{"formula": "MnCo", "sg": "Pmmn, no. 59", "xc": "optB88-vdW", "theoretical band gap [eV]": 0.00}
{"formula": "TiZrMn2O6", "sg": "R3, no. 146", "xc": "DFT (PBEsol)", "largest local magnetic moment (spin contribution) [μ_B]": 4.243}
{"formula": "Ag5PS4Cl2", "sg": "Amm2, no. 38", "case": "-1.6% (010) biaxial strain", "xc": "DFT (PBE)", "E_strain [meV atom⁻¹]": 2.277, "mean biaxial stress (tension positive) [GPa]": -0.978}
{"formula": "InSbOF5", "sg": "C2/m", "xc": "SevenNet-0 (machine-learned potential)", "bulk modulus B [GPa]": 23}
{"formula": "TiHfPb2O6", "sg": "R3m, no. 160", "xc": "HSE03", "theoretical Eg^dir [eV]": 4.003}
{"formula": "Co6WTa", "sg": "P-6m2, no. 187", "case": "under uniaxial strain of -3% in the [0001] direction, other dimensions fixed", "xc": "DFT (PBEsol)", "electronic density of states near the Fermi level (within about 0.2 eV) [states/eV per atom]": 0.904, "axial stress under uniaxial loading (tensile positive) [GPa]": -18.36}
{"formula": "SbInSe2Te", "case": "sheet", "xc": "PET-OMat-S+D3(BJ) (machine-learned potential)", "frequency of the lowest Γ-point optical mode (negative values denote imaginary frequencies) [cm^-1]": 30.48}
{"formula": "Fe2Pt3Ni3", "sg": "P4mm", "xc": "AM05", "electronic density of states near the Fermi level (within about 0.2 eV) [states/eV per atom]": 0.885, "spin polarization near EF [%]": -55.61, "largest local magnetic moment (spin contribution) [μ_B]": 2.995}
{"formula": "SnMg4SiO8", "sg": "F-43m, no. 216", "xc": "DFT (PBE)", "static εr": 10.0}
{"formula": "ilmenite-type MnGeO3", "sg": "R-3, no. 148", "case": "uniaxial [0001] strain of -2.4%", "xc": "r2SCAN meta-GGA", "largest local magnetic moment (spin contribution) [μ_B]": 4.503, "E_strain [meV atom⁻¹]": 4.162, "axial stress under uniaxial loading (tensile positive) [GPa]": -5.154, "lab value": "unstrained MnGeO3 (R-3): ordered moment 4.6 μB (for Mn, 4.2 K, time-of-flight neutron powder diffraction)"}
{"formula": "Cu2S", "sg": "Pn-3m", "xc": "r2SCAN meta-GGA", "volume [Å³/atom]": 19.7, "lab value": "Cu2S (P43212): volume 15.02 Å³/atom (diffraction)"}
{"formula": "TiHfPbCaO6", "sg": "P-42_1m, no. 113", "xc": "SCAN", "remark": "doubtful", "conduction-band effective mass [m_e]": 0.82}
{"formula": "NiMn", "sg": "R-3m, no. 166", "case": "constrained to the MoNi lattice", "xc": "DFT (PBEsol)", "remark": "doubtful: the average over energy may be far from the value at the Fermi level itself, and can even change the other way", "electronic density of states near the Fermi level (within about 0.2 eV) [states/eV per atom]": 1.136}
{"formula": "TiAsCl", "sg": "P3m1, no. 156", "case": "+2% (0001) biaxial strain", "xc": "PBE+D3(BJ)", "theoretical band gap [eV]": 0.73}
{"formula": "AlScY2O6", "sg": "P-6m2, no. 187", "case": "P = 6 GPa", "xc": "DFT (PBEsol)", "volumetric strain [%]": -3.216}
{"formula": "Si3Ge2Sn", "sg": "P3m1, no. 156", "case": "+1% biaxial (0001) strain at constant perpendicular cell length", "xc": "GFN1-xTB (tight binding)", "frequency of the lowest Γ-point optical mode (negative values denote imaginary frequencies) [cm^-1]": 40.50}